According to GGA-PBEsol, Pd2AgSn2 (P3m1) has a length of lattice vector a of 4.434 Å, a unit-cell parameter c of 5.602 Å, a crystal density of 9.717 g cm⁻³, a mean nearest-neighbour distance of 2.693 Å and a shortest interatomic contact of 2.619 Å.
Experimentally, AuAl2 (Fm-3m) has a = 5.99 Å (C1 (fluorite or antifluorite type)) and a density of 7.71 g/cm³ (fcc, X-ray density from lattice constant). At the GGA-PBE level, purple gold (AuAl2) shows a length of lattice vector a of 6.057 Å, a crystal density of 7.499 g cm⁻³, a mean nearest-neighbour distance of 2.623 Å and a shortest interatomic contact of 2.623 Å.
At the r²SCAN level, a Cl atom occupying a S lattice site (Cl(S)) (site 2 of 2) in trigonal Cd3SSeTe (P3m1, #156) (1/6 substitution) shows a length of lattice vector a of 4.423 Å, a unit-cell parameter c of 21.48 Å, a mean distance between the dopant and its 4 nearest neighbours of 2.858 Å and a relative change in volume per atom of 1.998 %.
According to GGA-PBEsol, a Si atom occupying a P lattice site (Si(P)) (site 2 of 2) in rhombohedral Al7P2As2Sb3 (R3m, #160) (x_Si = 16.7%) has a length of lattice vector a of 4.115 Å, a unit-cell parameter c of 71.18 Å, a mean distance between the dopant and its 4 nearest neighbours of 2.458 Å and a relative change in volume per atom of 0.262 %.
Experiment gives AlAsO4 (P3121) a density of 3.25 g/cm³. At the GGA-PBEsol level, tetragonal AlAsO4 (aluminum arsenate) (I-4, #82) shows a length of lattice vector a of 5.124 Å, a unit-cell parameter c of 7.561 Å, a crystal density of 2.775 g cm⁻³, a mean nearest-neighbour distance of 1.706 Å and an As–neighbour distance averaged over the 4 closest atoms of 1.696 Å.
At the GGA-PBEsol level, a Ge atom occupying a B lattice site (Ge(B)) (site 1 of 2) in triclinic LaB2O4Cl (P-1, #2) (1/8 substitution) shows a length of lattice vector a of 4.263 Å, a lattice parameter b of 6.693 Å, a unit-cell parameter c of 8.209 Å, a mean distance between the dopant and its 3 nearest neighbours of 1.815 Å and a relative change in volume per atom of 3.265 %.
According to GGA-PBEsol, rhombohedral InAlO3 (R3c, #161) has a length of lattice vector a of 5.146 Å, a unit-cell parameter c of 13.31 Å, a crystal density of 6.193 g cm⁻³, a mean nearest-neighbour distance of 1.933 Å and an In–neighbour distance averaged over the 6 closest atoms of 2.195 Å.
According to GGA-PBEsol, orthorhombic RuNbO4 (Cmmm, #65) has a length of lattice vector a of 6.497 Å, a lattice parameter b of 6.597 Å, a unit-cell parameter c of 3.092 Å, a crystal density of 6.464 g cm⁻³, a mean nearest-neighbour distance of 1.997 Å and a Ru–neighbour distance averaged over the 6 closest atoms of 1.997 Å.
At the GGA-PBEsol level, monoclinic Mg2Zn3O5 (Cm, #8) shows a length of lattice vector a of 10.67 Å, a lattice parameter b of 3.238 Å, a unit-cell parameter c of 7.896 Å and a conventional unit-cell parameter β of 119.7 deg.
At the GGA-PBEsol level, Sn substituting for Al in LiAlS2 (R3m) (1 in 7) shows a length of lattice vector a of 3.806 Å, a unit-cell parameter c of 19.22 Å, a mean distance between the dopant and its 4 nearest neighbours of 2.638 Å and a relative change in volume per atom of 3.240 %.
At the GGA-PBE level, Pt3NiGe2Si2 (Pm) shows a length of lattice vector a of 5.628 Å, a lattice parameter b of 3.618 Å, a unit-cell parameter c of 6.037 Å, a crystal density of 11.42 g cm⁻³, a mean nearest-neighbour distance of 2.424 Å and a Ni–neighbour distance averaged over the 10 closest atoms of 2.648 Å.
When BAs (F-43m) is measured, a = 4.777 Å (cubic, 298 K). At the GGA-PBE level, cubic boron arsenide (F-43m, #216) shows a length of lattice vector a of 4.809 Å.
According to GGA-PBE, a B atom occupying a Si lattice site (B(Si)) (site 4 of 8) in 24R-silicon carbide (x_B = 12.5%) has a length of lattice vector a of 3.084 Å, a unit-cell parameter c of 60.22 Å, a mean distance between the dopant and its 4 nearest neighbours of 1.931 Å and a relative change in volume per atom of -2.593 %.
According to rev-vdW-DF2, GeBiSbTe4 (R3m) has a length of lattice vector a of 4.322 Å, a unit-cell parameter c of 41.34 Å, a crystal density of 6.807 g cm⁻³, a mean nearest-neighbour distance of 3.023 Å and a mean interlayer distance of 13.78 Å.
According to GGA-PBEsol, monoclinic In3Al3P4As2 (Cm, #8) has a length of lattice vector a of 15.03 Å, a lattice parameter b of 4.055 Å, a unit-cell parameter c of 9.660 Å, a crystal density of 4.098 g cm⁻³, a mean nearest-neighbour distance of 2.425 Å and a conventional unit-cell parameter β of 105.8 deg.
Experiment gives Cs2SnCl6 (Fm-3m) a = 10.355 Å (powder, diffraction). At the LDA level, Cs2SnCl6 (Fm-3m) shows a length of lattice vector a of 10.01 Å.
According to r²SCAN, rhombohedral CrVO3 (R3c, #161) has a length of lattice vector a of 4.961 Å and a unit-cell parameter c of 13.80 Å.
At the GGA-PBE level, a Sb atom occupying a Mg lattice site (Sb(Mg)) in trigonal SrMg2N2 (P-3m1, #164) (x_Sb = 25%) shows a length of lattice vector a of 3.573 Å, a unit-cell parameter c of 7.546 Å, a mean distance between the dopant and its 4 nearest neighbours of 2.637 Å and a relative change in volume per atom of 13.70 %.
At the GGA-PBEsol level, tetragonal RuNiAl2 (P4/mmm, #123) shows a length of lattice vector a of 2.971 Å, a unit-cell parameter c of 5.675 Å, a crystal density of 7.086 g cm⁻³, a mean nearest-neighbour distance of 2.533 Å and a shortest interatomic contact of 2.532 Å.
According to GGA-PBEsol, an In atom occupying a Pb lattice site (In(Pb)) in orthorhombic PbTi3O8 (Cmmm, #65) (1/4 substitution) has a length of lattice vector a of 6.610 Å, a lattice parameter b of 6.632 Å, a unit-cell parameter c of 6.115 Å, a mean distance between the dopant and its 6 nearest neighbours of 2.143 Å and a relative change in volume per atom of -0.400 %.
In the lab, CaCuF4 (I4/mcm) shows a = 5.377, c = 10.32 Å (KBrF4 type). At the GGA-PBE level, CaCuF4 (I4/mcm) shows a length of lattice vector a of 5.483 Å and a unit-cell parameter c of 10.42 Å.
In experiments on Cs2LiLuCl6 (Fm-3m), a = 10.409 Å (elpasolite). At the GGA-PBE level, elpasolite Cs2LiLuCl6 shows a length of lattice vector a of 10.55 Å.
At the GGA-PBE level, Mg4GeSiO8 (P3m1) shows a length of lattice vector a of 6.050 Å and a unit-cell parameter c of 4.911 Å.
According to GGA-PBEsol, tetragonal Ta2NbC3 (I4/mmm, #139) has a length of lattice vector a of 3.141 Å and a unit-cell parameter c of 13.36 Å.
At the GGA-PBEsol level, a Ga atom occupying a Si lattice site (Ga(Si)) (site 4 of 5) in monoclinic SiGe (Cm, #8) (1/15 substitution) shows a length of lattice vector a of 6.832 Å, a lattice parameter b of 3.948 Å, a unit-cell parameter c of 16.15 Å, a mean distance between the dopant and its 4 nearest neighbours of 2.423 Å and a relative change in volume per atom of 0.526 %.
According to GGA-PBE, orthorhombic PdNiSi2 (Pmc21, #26) has a length of lattice vector a of 3.397 Å, a lattice parameter b of 5.931 Å, a unit-cell parameter c of 5.411 Å, a crystal density of 6.740 g cm⁻³, a mean nearest-neighbour distance of 2.349 Å and a shortest interatomic contact of 2.325 Å.
According to GGA-PBEsol, a 2D sheet of B2CSe has a length of lattice vector a of 2.945 Å, a mean nearest-neighbour distance of 1.736 Å, a thickness d from the bottommost to the topmost atom of 2.797 Å and a Se–neighbour distance averaged over the 3 closest atoms of 1.995 Å.
At the GGA-PBEsol level, rhombohedral Zn2SSe (R3m, #160) shows a length of lattice vector a of 3.883 Å, a unit-cell parameter c of 19.04 Å, a crystal density of 4.845 g cm⁻³, a mean nearest-neighbour distance of 2.348 Å and a shortest interatomic contact of 2.315 Å.
At the PBE+D3(BJ) level, WMoSSe3 (P3m1) shows a length of lattice vector a of 3.245 Å and a unit-cell parameter c of 12.61 Å.
According to GGA-PBEsol, an As atom occupying a Se lattice site (As(Se)) in wurtzite cadmium selenide (1/18 substitution) has a length of lattice vector a of 4.301 Å, a unit-cell parameter c of 7.041 Å, a mean distance between the dopant and its 4 nearest neighbours of 2.571 Å and a relative change in volume per atom of -0.165 %.
At the GGA-PBE level, trigonal Ga2PAs (P3m1, #156) shows a length of lattice vector a of 3.964 Å, a unit-cell parameter c of 6.536 Å, a crystal density of 4.581 g cm⁻³, a mean nearest-neighbour distance of 2.415 Å and a P–neighbour distance averaged over the 4 closest atoms of 2.410 Å.
At the LDA level, Ge5Si2C (P3m1) (under -0.5% of biaxial strain in the (0001) plane (on the ordered crystal's own axes)) shows a length of lattice vector a of 3.736 Å and a unit-cell parameter c of 12.38 Å.